DFT-r2SCAN predicts that MgGeSe2 (P-3m1) has a calculated minimum direct energy gap of 1.128 eV.
DFT (LDA) gives Sn2Zn3Te5 (I-4m2) a calculated minimum direct energy gap of 0.735 eV.
DFT-HSE06 predicts that orthorhombic GaInB$_{2}$N$_{4}$ (Amm2, no. 38) (+2.4% uniaxial strain along [010]) has a calculated minimum direct energy gap of 3.119 eV.
CAM-B3LYP gives rhombohedral LuNaS$_{2}$ (R$\bar{3}$m, no. 166) a calculated minimum direct energy gap of 7.283 eV.
HISS predicts that monoclinic PbSn$_{2}$GeSe$_{2}$Te$_{2}$ (Pm, no. 6) (-1.6% biaxial strain in the (001) plane) has a calculated minimum direct energy gap of 0.685 eV.
DFT (LDA) predicts that hexagonal BaTe (P6$_{3}$/mmc, no. 194) (at 1.5 GPa) has a calculated minimum direct energy gap of 1.390 eV.
HISS gives orthorhombic In$_{4}$GaP$_{2}$As$_{3}$ (Imm2, no. 44) (+2% biaxial strain in the (001) plane) a calculated minimum direct energy gap of 1.139 eV, a strain energy per atom of 6.525 meV atom⁻¹ and an average in-plane stress (tensile positive) of 1.990 GPa.
HISS predicts that β-NaFeO2-type MgSiN$_{2}$ (+2.25% biaxial strain in the (100) plane, other dimensions held) has a calculated minimum direct energy gap of 6.451 eV. In experiments on MgSiN2 (Pna21), the smallest direct gap is 6.35 eV (film, optical transmittance).
RS-DDH predicts that monoclinic InAgRb$_{2}$Br$_{4}$ (P2/m, no. 10) has a calculated minimum direct energy gap of 4.502 eV.
r2SCAN+D3(BJ) gives trigonal Al$_{2}$InPAs$_{2}$ (P3m1, no. 156) (-1% uniaxial strain along [0001]) a calculated minimum direct energy gap of 1.542 eV.
r2SCANh gives BeCuP (F-43m) a calculated minimum direct energy gap of 2.319 eV.
evGW0@PBEsol predicts that 2H-InAgO$_{2}$ has a calculated minimum direct energy gap of 2.375 eV. As measured, InAgO2 (3-layer polytype, R-3m) has a smallest direct gap of 3.0 eV (powder, diffuse reflectance).
DFT-HSE06 predicts that 4H-Ge (P63/mmc) (-0.8% uniaxial strain along [11-20]) has a calculated minimum direct energy gap of 0.555 eV, a strain energy per atom of 0.662 meV atom⁻¹ and a stress along the uniaxial loading direction (positive for tension) of -1.161 GPa.
HSE12 predicts that orthorhombic MgSrSi (Pnma, no. 62) has a calculated minimum direct energy gap of 0.553 eV.
DFT-HSE06 predicts that orthorhombic AlAgTe$_{2}$ (Pmn2$_{1}$, no. 31) (-1.6% biaxial strain in the (100) plane) has a calculated minimum direct energy gap of 0.815 eV, a strain energy per atom of 3.451 meV atom⁻¹ and an average in-plane stress (tensile positive) of -1.113 GPa. In experiments on unstrained AlAgTe2 (chalcopyrite, I-42d), the band gap is 2.27 eV (direct).
DFT-HSE06 predicts that trigonal AlAgS$_{2}$ (P3m1, no. 156) (-0.8% biaxial strain in the (11-20) plane) has a calculated minimum direct energy gap of 3.050 eV, a strain energy per atom of 1.286 meV atom⁻¹ and an average in-plane stress (tensile positive) of -1.381 GPa. Experimentally, unstrained AlAgS2 (I-42d) has a band gap of 3.13 eV (single crystal, room-temperature gap).
DFT (LDA) gives SrS2 (I4/mcm) a calculated minimum direct energy gap of 1.744 eV.
DFT-r2SCAN predicts that Ag2O3 (Fdd2) (-2% biaxial strain in the (100) plane) has a calculated minimum direct energy gap of 0.932 eV.
rMGGAC predicts that tetragonal Au$_{2}$BrI (P$\bar{4}$2$_{1}$m, no. 113) (at 2 GPa) has a calculated minimum direct energy gap of 2.111 eV.
GFN1-xTB (tight binding) predicts that 15R-SiC has a calculated minimum direct energy gap of 3.113 eV. Experimentally, SiC (3C, F-43m) has a smallest direct gap of 6.0 eV (298 K).
DD-r2SCANH+SOC predicts that orthorhombic HgCdMg$_{2}$S$_{2}$Se$_{2}$ (Pmm2, no. 25) (+3% biaxial strain in the (010) plane, other dimensions held) has a calculated minimum direct energy gap of 2.378 eV.
PBE0 gives tetragonal Ag$_{2}$SrS$_{2}$ (I4/mmm, no. 139) a calculated minimum direct energy gap of 2.312 eV.
DD-PBE0+SOC gives orthorhombic Lu$_{2}$LiO$_{3}$H (Immm, no. 71) a calculated minimum direct energy gap of 5.212 eV.
DD-RSH-CAM gives monoclinic ZnCdMg$_{2}$Te$_{4}$ (Cm, no. 8) (-1.5% uniaxial strain along [010]) a calculated minimum direct energy gap of 2.706 eV.
BEEF-vdW gives Cs2Ni3Se4 (Fmmm) a calculated minimum direct energy gap of 0.777 eV.
DD-r2SCANH gives monoclinic Ga$_{2}$Cu$_{2}$SeTe$_{3}$ (C2, no. 5) (-3.6% biaxial strain in the (001) plane) a calculated minimum direct energy gap of 1.279 eV.
HSE12s predicts that tetragonal Zn$_{6}$CdPbSe$_{8}$ (P$\bar{4}$2m, no. 111) has a calculated minimum direct energy gap of 2.124 eV.
DD-PBE0 gives β-ZrBaP$_{2}$O$_{8}$ a calculated minimum direct energy gap of 7.475 eV.
DFT-HSE06 predicts that ZnTe (+1% uniaxial strain along [111]) has a calculated minimum direct energy gap of 2.191 eV. Experiment gives unstrained ZnTe (cubic, F-43m) a band gap of 2.25 eV (300 K).
N12-SX predicts that tetragonal Mg$_{2}$STe (I$\bar{4}$2d, no. 122) has a calculated minimum direct energy gap of 3.596 eV.
DFT-HSE06 gives tetragonal CaLiSb (P4/nmm, no. 129) a calculated minimum direct energy gap of 1.507 eV.
DD-RSH-CAM predicts that rhombohedral SnLa$_{2}$SrO$_{6}$ (R$\bar{3}$, no. 148) (-4.5% uniaxial strain along [11-20]) has a calculated minimum direct energy gap of 7.216 eV.